Calculated properties

Ba₂HfS₄ (#139) by r2SCAN+rVV10 → volume 27.2 Å3/atom
Ra₂CdSb₂ (#72) by r2SCAN+rVV10 → volume 40.1 Å3/atom
CuZn₂Ga₈ (#12) by DFT-r2SCAN → volume 17.6 Å3/atom
Cs₂EuCl₅ (#62) by r2SCAN+rVV10 → volume 33.6 Å3/atom
Li₄NiCo₃(PO₄)₄ (#6) by r2SCAN+U → volume 10.1 Å3/atom
Na₃GdAt₆ (#5) by r2SCAN+rVV10 → volume 40.5 Å3/atom
Ta₄FeNi (#97) by DFT-r2SCAN → volume 15.4 Å3/atom
Sr₂GaMoO₆ (#14) by r2SCAN+U → volume 12.1 Å3/atom
La₂O₃ (#148) by DFT-r2SCAN → volume 18.9 Å3/atom; vs expt.: La2O3 (Ia-3): volume = 18.62 Å³/atom (diffraction)
CaGdNi₂Al₄ (#38) by DFT-r2SCAN → volume 18.2 Å3/atom
ZnTiNb₂O₈ (#3) by DFT-r2SCAN → volume 11.0 Å3/atom
Li₂MoSiN₄ (#82) by DFT-r2SCAN → volume 11.3 Å3/atom
Y₆SbSe₅ (#12) by r2SCAN+rVV10 → volume 24.6 Å3/atom
LaY3Sc4O12 (Pm) by DFT-r2SCAN → volume 12.5 Å3/atom
K3CeNb2O8 (P-3m1) by r2SCAN+U → volume 18.5 Å3/atom
C11H13N5O4 (P21) by r2SCAN+rVV10 → volume 8.8 Å3/atom
KRaTaS4 (P21/m) by r2SCAN+rVV10 → volume 30.4 Å3/atom
Sr3Pt4Sn4 (I-43m) by DFT-r2SCAN → volume 26.1 Å3/atom
ordered Sr₀.₅Ca₀.₅S (#129) by r2SCAN+rVV10 → volume 25.1 Å3/atom
RhAuBi₂ (#164) by DFT-r2SCAN → volume 23.4 Å3/atom
Pt₂RhS₆ (#12) by r2SCAN+rVV10 → volume 18.9 Å3/atom
PaPt₃ (#194) by DFT-r2SCAN → volume 18.0 Å3/atom
Y₃Sc₃NiTe₂ (#189) by DFT-r2SCAN → volume 24.3 Å3/atom
Ta₂RhCu (#99) by DFT-r2SCAN → volume 15.4 Å3/atom